Q: What does r²SCAN give for Ba2LuAsO6 (space group Fm-3m) (remark: without LO-TO splitting)?
A: The top zone-centre optical mode is 745 1/cm.

Q: What does r²SCAN give for In2Ti2O7 (space group C2/m) (remark: without LO-TO splitting)?
A: The top zone-centre optical mode is 881 1/cm.

Task: estimate the LDA result for γ-CuI (space group F-43m) (at a pressure of 0.5 GPa) (remark: without LO-TO splitting).
Answer: top zone-centre optical mode 160 1/cm
Measurements on CuI (F-43m) at ambient pressure find a highest zone-centre phonon of 126 cm⁻¹ (300 K, inelastic neutron scattering).

Task: estimate the PET-OMat-S (machine-learned potential) result for CaNi4O8 (space group R-3m) (-1% [0001] uniaxial strain) (remark: without LO-TO splitting).
Answer: top zone-centre optical mode 620 1/cm

Task: estimate the MACE-MPA-0 (machine-learned potential) result for BaLaCuO4 (space group I4mm) ((001)-plane biaxial strain: +3%, cell clamped out of plane) (remark: without LO-TO splitting).
Answer: top zone-centre optical mode 437 1/cm

Q: What does PET-OMat-S (machine-learned potential) give for WCu2Ni (space group P4/mmm) (remark: without LO-TO splitting)?
A: The top zone-centre optical mode is 218 1/cm.

Q: What does r²SCAN give for TiAuIn2 (space group P4/mmm) (-3.6% [001] uniaxial strain) (remark: without LO-TO splitting)?
A: The top zone-centre optical mode is 231 1/cm.

Q: What does r²SCAN give for SrIn2P2 (space group R-3m) (remark: without LO-TO splitting)?
A: The top zone-centre optical mode is 279 1/cm.

Task: estimate the HSE result for cubic perovskite SrFeO3 (space group Pm-3m) (+4.5% uniaxial strain along [001], other dimensions held) (remark: without LO-TO splitting).
Answer: top zone-centre optical mode 509 1/cm
When unstrained SrFeO3 (cubic perovskite, Pm-3m) is measured, the highest zone-centre phonon is 559 cm⁻¹ (300 K, far-infrared ellipsometry).

Q: What does PET-OMat-S+D3(BJ) (machine-learned potential) give for AuSi2P3 (space group Imm2) (remark: without LO-TO splitting)?
A: The top zone-centre optical mode is 529 1/cm.

Task: estimate the HSE result for IrPt (space group Pmma) (in the CoPt lattice) (remark: without LO-TO splitting).
Answer: top zone-centre optical mode 208 1/cm

Q: What does GGA-PBEsol give for Ba3As2Sb (space group P-62m) (remark: without LO-TO splitting)?
A: The top zone-centre optical mode is 197 1/cm.

Task: estimate the r²SCAN result for MgScCu2 (space group Fm-3m) ((111)-plane biaxial strain: +2%, cell clamped out of plane) (remark: without LO-TO splitting).
Answer: top zone-centre optical mode 271 1/cm

Q: What does r²SCAN give for thortveitite-type Co2As2O7 (at a pressure of 15 GPa) (remark: doubtful: the cells may be in different spin or electronic states, so their differences needn't come from the stated change; without LO-TO splitting)?
A: The top zone-centre optical mode is 1067 1/cm.

Task: estimate the rVV10 result for SnPb2O4 (space group P1) ((001) biaxial strain, ε = +3%) (remark: without LO-TO splitting).
Answer: top zone-centre optical mode 586 1/cm

Task: estimate the HSE result for TiRh5 (space group Cmmm) (at a pressure of 15 GPa) (remark: without LO-TO splitting).
Answer: top zone-centre optical mode 299 1/cm

Task: estimate the HSE result for CuAgZnGeS4 (space group I-4) (remark: without LO-TO splitting).
Answer: top zone-centre optical mode 380 1/cm

Q: What does GGA-PBEsol give for rock-salt TaO (in the TaC lattice) (remark: without LO-TO splitting)?
A: The top zone-centre optical mode is 162 1/cm.

Q: What does r²SCAN give for BeZn2Te3 (space group Imm2) (remark: without LO-TO splitting)?
A: The top zone-centre optical mode is 440 1/cm.

Task: estimate the PET-MAD-S 1.6+D3(BJ) (machine-learned potential) result for Cr2S3Se (space group P3m1) (at a pressure of 6 GPa) (remark: without LO-TO splitting).
Answer: top zone-centre optical mode 535 1/cm

Task: estimate the r²SCAN result for Mg2SiS4 (space group I-42m) (remark: without LO-TO splitting).
Answer: top zone-centre optical mode 536 1/cm

Q: What does r²SCAN give for SrCaZn2Cl8 (space group I-4) (under +1.8% shear between [001] and [110]) (remark: without LO-TO splitting)?
A: The top zone-centre optical mode is 290 1/cm.

Q: What does MACE-MPA-0 (machine-learned potential) give for La3P2Te (space group Immm) (remark: without LO-TO splitting)?
A: The top zone-centre optical mode is 234 1/cm.

Task: estimate the LDA result for RbCl2F (space group P4/mmm) (remark: without LO-TO splitting).
Answer: top zone-centre optical mode 452 1/cm

Q: What does GGA-PBEsol give for ScTiN (space group P3m1) (remark: without LO-TO splitting)?
A: The top zone-centre optical mode is 548 1/cm.

Task: estimate the r²SCAN result for Li3Tl (space group Fm-3m) ((111)-plane biaxial strain: +1%, cell clamped out of plane) (remark: without LO-TO splitting).
Answer: top zone-centre optical mode 347 1/cm

Task: estimate the r²SCAN result for Cu3Zr2TiN6 (space group C2/m) (remark: without LO-TO splitting).
Answer: top zone-centre optical mode 679 1/cm

Task: estimate the HSE result for Ta3Ni (space group Pm-3n) (remark: without LO-TO splitting).
Answer: top zone-centre optical mode 283 1/cm

Task: estimate the GGA-PBEsol result for Pb3GeSi6 (space group R3m) (remark: without LO-TO splitting).
Answer: top zone-centre optical mode 444 1/cm

Task: estimate the GGA-PBEsol result for Ti4In3 (space group P6/mmm) (remark: without LO-TO splitting).
Answer: top zone-centre optical mode 276 1/cm

Task: estimate the GAM result for TiNbNi2Zn2 (space group P-3m1) (remark: without LO-TO splitting).
Answer: top zone-centre optical mode 320 1/cm

Q: What does r²SCAN give for Nb3V2Cr (space group Cmmm) ((001) biaxial strain, ε = +1.2%) (remark: without LO-TO splitting)?
A: The top zone-centre optical mode is 263 1/cm.